antifluorite potassium hexabromoosmate, [111] axis strained uniaxially by +2% | LDA | density of electronic states g(E) within roughly 0.2 eV on either side of the Fermi level 0.601 states/eV per atom | spin polarization near the Fermi level -83.94 % | largest local magnetic moment (spin contribution) 1.370 μ_B
CuSmO₃ (Pm-3m, No. 221) | PBEsol | magnetic moment 0.98 Bohr magnetons per atom
TlHBr₂ (I4/mcm, No. 140), +4.5% shear, axes [110] and [001] | HSE06 | calculated E_g (direct) 3.453 eV | harmonic mean of the directional hole effective masses 0.610 m_0 | energy relative to the unstrained structure 0.903 meV atom⁻¹ | shear stress component 0.213 GPa
Pb₂SnZn₃As₃Sb₃ (Cm, No. 8) | PET-MAD-S 1.6 (machine-learned potential) | lowest optical phonon frequency at Γ (imaginary shown as negative) 36.76 cm-1
Ga₅N₃PAs (R3m, No. 160) | PET-MAD-S 1.6 (machine-learned potential) | ΔH_f -0.30 eV/atom
Pd₅Fe (P4/mmm, No. 123) | SevenNet-l3i5 (machine-learned potential) | G_Hill 45.62 GPa | Young's modulus E in the Hill approximation 125.4 GPa | elastic tensor component C11 261.9 GPa | elastic tensor component C12 88.13 GPa | elastic tensor component C13 152.9 GPa | elastic tensor component C33 187.3 GPa
Rh₈Ge (I4/mmm, No. 139) | optB88-vdW | density of electronic states g(E) within roughly 0.2 eV on either side of the Fermi level 1.506 states/eV per atom
CoRbCs₂O₆ (Fm-3m, No. 225) | PET-OMat-S (machine-learned potential) | cell volume per atom 19.9 Å^3/atom
ScSe₃ (Cmcm, No. 63), [010] axis strained uniaxially by -1.2% | r2SCAN+D3(BJ) | cell volume per atom 20.7 Å^3/atom
SnTi₂Hf₂S₁₀ (C2/m, No. 12) | r2SCAN+D3(BJ) | cell volume per atom 21.2 Å^3/atom
AuGeSb (F-43m, No. 216) | OFR2 | calculated band gap E_g 0.00 eV
δ′-niobium nitride (P6₃/mmc, No. 194), [11-20] axis strained uniaxially by +3% | HISS+SOC | calculated band gap E_g 0.00 eV; vs expt.: unstrained NbN (Fm-3m): band gap 0 eV (a metal, no gap)
bismuth bromide (R-3, No. 148) | r2SCAN+D3(BJ) | cell volume per atom 35.6 Å^3/atom; vs expt.: BiBr3 (C2/m): volume 36.37 Å³/atom (diffraction)
InIrSr₂O₆ (C2/m, No. 12) | MGGAC | magnetic moment 0.20 Bohr magnetons per atom
W₃NbSe₅Te₃ (P3m1, No. 156), +3% [0001] uniaxial strain, lateral dimensions fixed | r2SCAN+rVV10 | mean NN distance 2.602 Å | shortest Se nearest-neighbour distance 2.548 Å | longest Se–neighbour distance in the first coordination sphere 2.571 Å
In₂Cu₂Rh₄BC (I4/mmm, No. 139) | HSE06 (remark: doubtful: it includes the strain energy of another functional's geometry) | ΔH_f -0.30 eV/atom
Ni₅Pd (P-62m, No. 189) | r2SCAN | magnetic moment 0.66 Bohr magnetons per atom
NpH3 (P-3m1) | GAM | largest local magnetic moment (spin contribution) 3.696 μ_B
CZTS (Ama2, No. 40), [100] axis strained uniaxially by +1.6% | PET-OMat-S (machine-learned potential) | cell volume per atom 20.6 Å^3/atom; vs expt.: unstrained Cu2ZnSnS4 (I-4): volume 20.02 Å³/atom (293 K, diffraction)
ZnMgPb₂S₄ (Pmm2, No. 25) | r2SCAN | harmonic mean of the directional hole effective masses 0.408 m_0
CoY (P6₃/mmc, No. 194), in the unit cell of YRu | PBEsol | magnetic moment 0.30 Bohr magnetons per atom; vs expt.: CoY (amorphous): saturation moment per atom 0.3 μB (film, 4.2 K)
SnCd₂S₃ (C2/m, No. 12), ordered variant in C2/m | LDA (remark: doubtful: it includes the strain energy of another functional's geometry) | E − E(Immm ordering) -10.31 meV atom⁻¹
wurtzite-stannite copper zinc silicon sulfide, [001] axis strained uniaxially by +0.75% | DD-r2SCANH | strong-absorption edge at α = 10 × 10⁴ cm⁻¹ 4.051 eV | reflectance at 589 nm 19.52 % | index of refraction at 589 nm 2.583 | imaginary refractive index (589 nm) 0.000 | index of refraction at 193 nm 2.749 | imaginary refractive index (193 nm) 1.165
NdRbS₂ (R-3m, No. 166), +4.5% shear, axes [0001] and [11-20] | HSE06 | magnetic moment 0.75 Bohr magnetons per atom